Simulation summary

Pt₂NCl [P4̄m2, no. 115]
functional: PBEsol
a-axis length: 3.032 Å
c-axis lattice parameter: 6.527 Å

CdZrN₂ [R3̄m, no. 166], C replacing N, 1 in 14
functional: PBEsol
a-axis length: 3.320 Å
c-axis lattice parameter: 16.02 Å
average distance from the dopant site to its 6 nearest neighbors: 2.317 Å
atomic volume change ΔΩ/Ω_0: 0.482 %

orthorhombic PtSi
functional: LDA
a-axis length: 5.570 Å
b: 3.599 Å
c-axis lattice parameter: 5.891 Å
mass density: 12.55 g/cm3
average nearest-neighbor distance: 2.413 Å
shortest interatomic contact: 2.413 Å
expt.: a = 5.93 Å (oP8, on the paper's own axes), density 12.4 g/cm³ (300 K)

PtSSe [P3m1], Cr substituting for Pt, 1 in 9
functional: rev-vdW-DF2
a-axis length: 3.666 Å
c-axis lattice parameter: 4.949 Å
average distance from the dopant site to its 6 nearest neighbors: 2.441 Å
atomic volume change ΔΩ/Ω_0: -0.173 %

LaScAl₂O₆ [Imm2, no. 44], Ge replacing Al, 1 in 8
functional: r2SCAN
a-axis length: 5.315 Å
b: 7.401 Å
c-axis lattice parameter: 5.253 Å
average distance from the dopant site to its 6 nearest neighbors: 1.895 Å
atomic volume change ΔΩ/Ω_0: 0.638 %

FeAs₄ [C2/c, no. 15]
functional: PBEsol
a-axis length: 5.468 Å
b: 11.05 Å
c-axis lattice parameter: 11.84 Å
mass density: 6.609 g/cm3
average nearest-neighbor distance: 2.321 Å
angle between the a and c axes of the conventional cell: 91.94 degrees

ScRuP [P6̄2m, no. 189]
functional: PBE
a-axis length: 6.556 Å
c-axis lattice parameter: 3.630 Å

Ta₄CN₂ [I4/mmm, no. 139], O replacing N, 10% O
functional: r2SCAN
a-axis length: 4.416 Å
c-axis lattice parameter: 8.633 Å
average distance from the dopant site to its 6 nearest neighbors: 2.271 Å
atomic volume change ΔΩ/Ω_0: 0.168 %

Se [P3₁21, no. 152]
functional: PBE+D3(BJ)
a-axis length: 4.062 Å
c-axis lattice parameter: 5.129 Å
expt.: a = 4.355, c = 4.949 Å (diffraction)

Co₃NiSi₄ [R3, no. 146]
functional: PBEsol
a-axis length: 6.214 Å
c-axis lattice parameter: 7.647 Å

TaNbCo₆ [P4/mmm, no. 123], Cu replacing Co (next to 8 Co and 4 Ta), 8.33% Cu
functional: PBE
a-axis length: 3.670 Å
c-axis lattice parameter: 7.178 Å
average distance from the dopant site to its 12 nearest neighbors: 2.583 Å
atomic volume change ΔΩ/Ω_0: 0.892 %

InGa₃TeSe₃ [P3m1, no. 156], Br replacing Te, under -0.75% of biaxial strain in the (0001) plane (on the ordered crystal's own axes), 1 in 4
functional: PBE+D3(BJ)
a-axis length: 3.883 Å
c-axis lattice parameter: 16.41 Å
average distance from the dopant site to its 3 nearest neighbors: 2.658 Å
atomic volume change ΔΩ/Ω_0: -0.588 %

chalcopyrite CdSiAs2 [I-42d]
functional: r2SCAN
a-axis length: 5.922 Å
c-axis lattice parameter: 10.95 Å
mass density: 5.024 g/cm3
average nearest-neighbor distance: 2.438 Å
average distance between Si and its 4 nearest neighbours: 2.366 Å
expt.: a = 5.88, c = 10.88 Å, density 5.12 g/cm³ (chalcopyrite, from lattice constants)

zinc-blende SiGe, In replacing Si, 1 in 27
functional: PBEsol
a-axis length: 5.560 Å
average distance from the dopant site to its 4 nearest neighbors: 2.546 Å
atomic volume change ΔΩ/Ω_0: 1.071 %

MgFeClBr3, sheet
functional: r2SCAN
a-axis length: 3.723 Å
b: 6.537 Å
average nearest-neighbor distance: 2.569 Å
separation of the outermost nuclei along the surface normal: 3.037 Å
average distance between Br and its 3 nearest neighbours: 2.644 Å

ilmenite NaBiO₃ [R3̄, no. 148], Mg replacing Na, 1 in 6
functional: PBE
a-axis length: 5.690 Å
c-axis lattice parameter: 15.76 Å
average distance from the dopant site to its 6 nearest neighbors: 2.207 Å
atomic volume change ΔΩ/Ω_0: -2.584 %